Compound; Symmetry; System; Theory; Remark; Result; experiment
cubic niobium mononitride; -; -; DFT-r2SCAN; -; c44 68.10 GPa; C44 117 GPa (295 K, neutron scattering)
AlInAsSb; Pmm2, no. 25; -; DFT-PBE; -; "polycrystalline shear modulus in the Voigt-Reuss-Hill approximation 26.53 GPa; Young's modulus (Voigt–Reuss–Hill average) 67.29 GPa"; -
ZnHgS2; P6_3mc, no. 186; -; Stillinger-Weber (force field); -; "c44 23.21 GPa; Hill-averaged Poisson ratio 0.353; longitudinal sound velocity vl (polycrystalline) 4.500 km s⁻¹; isotropic aggregate VS 2.144 km s⁻¹; ΘD (elastic) 255.0 K"; -
Hf2S3O; P2_1, no. 4; under biaxial strain of -1.6% in the (100) plane; HSE06@PBE; -; calculated minimum direct energy gap 2.567 eV; -
Bi3SbTe6; -; two-dimensional crystal, in-plane strain: +3%, biaxial; DFT-HSE06; -; electron affinity (EA) 4.70 eV; -
BiSbS3; -; two-dimensional crystal, in-plane strain: +1.6%, biaxial; DFT (LDA); doubtful; electron affinity (EA) 5.51 eV; -
wurtzite beryllium selenide; P6_3mc, no. 186; -; MACE-MPA-0+D3(BJ) (machine-learned potential); -; formation energy from the elements -0.78 eV atom⁻¹; -
AlInCd3O6; R3m, no. 160; -; SevenNet-0 (machine-learned potential); -; lowest ω_opt(Γ) (< 0 if imaginary) -136.1 1/cm; -
NbW2MoSi8; Cmmm; +1.5% biaxial strain in the (100) plane; PET-OMat-S (machine-learned potential); -; V/N 14.3 A^3/atom; -
tetragonal SrC2; I4/mmm; -3% uniaxial strain along [110]; DFT-PBEsol; -; calculated band gap Eg 1.25 eV; -
NbSi5C6; P3m1, no. 156; -; DFT-r2SCAN; -; near-Fermi-level density of states (DOS, window half-width ≈ 0.4 eV) 0.182 states/eV per atom; -
ZnCoOS; P3m1, no. 156; -; DFT-PBE; -; calculated band gap Eg 0.00 eV; -
ZrSeTe; -; two-dimensional crystal, in the unit cell of MoSeTe; PET-OMAD-S (machine-learned potential); -; lowest ω_opt(Γ) (< 0 if imaginary) 56.44 1/cm; -
Zn2Cd2S3Se; P3m1, no. 156; under biaxial strain of +1% in the (0001) plane; DFT-PBEsol; without LO-TO splitting; highest Γ-point phonon frequency 329 1/cm; -
Al2SeS; P3m1, no. 156; P3m1 configuration, 33% heteroatomic pairs; r²SCAN+D3(BJ); -; V/N 23.2 A^3/atom; -
NiPdLa4O8; C2/m, no. 12; P = 4.5 GPa; r²SCAN+rVV10; not the ground state; net spin moment 0.14 μB per atom; -
Pt2In3; P-3m1; -; MS2; -; V/N 19.8 A^3/atom; -
RbCs3Cl4; Cmmm, no. 65; [010] axis strained uniaxially by +1%; DFT-PBE; -; "lattice parameter a 8.290 angstrom; b-axis lattice constant 16.76 angstrom; cell parameter along the c axis 4.141 angstrom; volumetric mass density 3.614 g/cc; mean NN distance 3.566 angstrom; minimum first-shell distance around Cl 3.546 angstrom"; -
Al3Ta2Sc2; P6/mmm, no. 191; under biaxial strain of +1% in the (0001) plane; DFT-PBEsol; -; "lattice parameter a 5.282 angstrom; cell parameter along the c axis 5.243 angstrom; volumetric mass density 6.983 g/cc; mean NN distance 2.716 angstrom; minimum first-shell distance around Ta 2.510 angstrom; d_max from Ta to its first coordination shell 3.298 angstrom"; -
Bi2Cd2Te5; P-3m1, no. 164; +1.5% [1-100] uniaxial strain, lateral dimensions fixed; DFT (LDA); doubtful; near-Fermi-level density of states (DOS, window half-width ≈ 0.2 eV) 0.070 states/eV per atom; -
In3Cu4ScO8; C2/m, no. 12; -; MACE-MPA-0 (machine-learned potential); -; lowest ω_opt(Γ) (< 0 if imaginary) 57.45 1/cm; -
VAl; P-6m2, no. 187; -; DFT-PBEsol; -; "near-Fermi-level density of states (DOS, window half-width ≈ 0.2 eV) 0.701 states/eV per atom; mean Fermi velocity ⟨vF⟩ 3.636 10⁵ m/s"; -
NiMnTe2; R3m, no. 160; -; DFT (LDA); -; net spin moment 0.82 μB per atom; -
Sn2GeSiO8; P2/m, no. 10; under biaxial strain of -1% in the (001) plane; DFT-PBEsol; -; V/N 10.3 A^3/atom; -
θ-TaN; P-6m2; +1% biaxial strain in the (0001) plane; CHGNet 0.3.0 (machine-learned potential); -; lowest ω_opt(Γ) (< 0 if imaginary) 383.2 1/cm; -
Ga2EuS2Se2; Pm, no. 6; under biaxial strain of +3% in the (001) plane; DFT-PBE; -; "maximum local spin moment 6.658 Bohr magnetons; energy difference ΔE with respect to the unstrained lattice 7.260 meV/atom; ⟨σ∥⟩ (tension positive) 1.531 GPa"; -
rock-salt niobium monocarbide; -; -; DFT-PBE; -; bulk elastic modulus 302 GPa; bulk modulus 300 GPa (room-temperature experiment of Brown et al. 1966)
Pd6InBBi; P-6, no. 174; in the unit cell of Pd6AlBBi; DFT-r2SCAN; -; "mean NN distance 2.486 angstrom; mean In-site bond distance (CN = 11) 2.792 angstrom"; -
Al2AsBi; P3m1, no. 156; -; DFT-PBEsol; without LO-TO splitting; highest Γ-point phonon frequency 349 1/cm; -
CoFeSi4; R-3m, no. 166; under biaxial strain of -2.4% in the (0001) plane; MACE-MPA-0 (machine-learned potential); -; "energy difference ΔE with respect to the unstrained lattice 12.82 meV/atom; ⟨σ∥⟩ (tension positive) -6.355 GPa"; -
AlAgPt2W12; P2/m, no. 10; -; DFT-PBE; -; formation energy from the elements 0.13 eV atom⁻¹; -
SnCuAu2; P-6m2, no. 187; -; DFT-PBE; -; "near-Fermi-level density of states (DOS, window half-width ≈ 0.2 eV) 0.346 states/eV per atom; mean Fermi velocity ⟨vF⟩ 9.334 10⁵ m/s"; -